Computed values

- F₄InNa in R3̄m: rev-vdW-DF2 atomic volume 13.2 Å^3/atom
- Al in Fm-3m: PBEsol atomic volume 16.2 Å^3/atom; vs measured: volume 16.41 Å³/atom (diffraction)